Computed values

| Compound | Space group | Theory | Cell volume per atom [A^3/atom] | experiment |
|---|---|---|---|---|
| cesium yttrium mercury selenide CsYHgSe3 | Cmcm | r2SCAN+rVV10 | 30.9 | volume = 30.65 Å³/atom (153 K, diffraction) |